Calculated properties

| Crystal | Space group | Case | Functional | Calculated Eg (direct) [eV] | lab value |
|---|---|---|---|---|---|
| HfTiZr2O8 | I-42m | (001) in-plane biaxial strain of +0.75% | WC | 3.572 | - |
| hafnium zirconate | P-4m2 | uniaxial strain ε = +0.8% along [001] | HSE06@PBE | 6.420 | - |
| CdHgTe2 | P3m1 | - | B3LYP | 0.813 | - |
| SnSiO4 | I-4 | (110) in-plane biaxial strain of +1% | HSE06@PBE | 5.316 | - |
| potassium hexabromoselenate(IV) | Fm-3m | +1% biaxial strain parallel to (001), zero out-of-plane strain | PBE0@PBE | 3.723 | - |
| cubic zinc(II) sulfide | - | uniaxial strain ε = +2% along [111] | GW (G0W0 from PBE) | 3.230 | unstrained ZnS (sphalerite, F-43m): band gap = 3.6 eV (at Γ) |
| Mg2HfSnO6 | P4/mmm | - | PBE | 1.097 | - |
| Y3Sc4N7 | R-3m | R-3m ordered phase, 29% dissimilar pairs | HSEsol | 1.657 | - |
| SnSi7 | Pmm2 | at 2 GPa | r2SCAN | 0.510 | - |
| CdZn3Se3Te | Cm | uniaxial strain ε = -2.4% along [010] | HSE06@PBE | 1.063 | - |
| W2Mo2S3Se5 | P3m1 | at 6 gigapascals | LDA | 1.477 | - |
| B2PN | P-4m2 | (001) in-plane biaxial strain of -0.8% | r2SCAN | 0.696 | - |
| GaBS2 | P-6m2 | (0001) in-plane biaxial strain of +2.4% | HSE06@PBE | 3.019 | - |
| Li3TaNb2O9 | Cm | - | HSE06@PBE | 5.205 | - |
| CdZnS2 | P3m1 | +2% uniaxial strain along [0001] | HSEsol | 2.226 | - |
| B3 aluminum monophosphide | - | uniaxial strain ε = +0.75% along [001] | GW (G0W0 from PBE) | 4.288 | unstrained AlP (F-43m): smallest direct gap = 3.6 eV (298 K, at zone centre) |
| tetragonal diruthenium trisilicide | - | -4.5% [001] uniaxial strain, lateral dimensions fixed | PBEsol | 0.210 | unstrained Ru2Si3 (high-temperature, P-4c2): band gap = 0.44 eV (thermal gap) |
| Hf2SnSiO8 | I-4m2 | +1.5% biaxial strain in the (001) plane | HSE06@PBE | 5.068 | - |
| Ga7AlAs8 | P-4m2 | - | HSE06@PBE | 1.393 | - |
| boron nitride | Fmm2 | +2.4% [100] uniaxial strain, lateral dimensions fixed | GFN1-xTB (tight binding) | 3.768 | BN (hexagonal (layered), P63/mmc): smallest direct gap = 6.42 eV (film, 300 K, photocurrent excitation spectroscopy) |
| BaSrPb2O6 | Imm2 | [100], [010] shear strain component = +4.5% | PBE0@PBE | 1.513 | - |
| InSc2N3 | P-3m1 | - | LDA | 2.018 | - |
| Ba2InSbSe5 | Cmc2_1 | uniaxial strain ε = +0.75% along [001] | TPSS | 1.384 | - |
| SnGe4STe4 | R3m | +1.5% biaxial strain in the (11-20) plane, other dimensions held | PBE | 0.659 | - |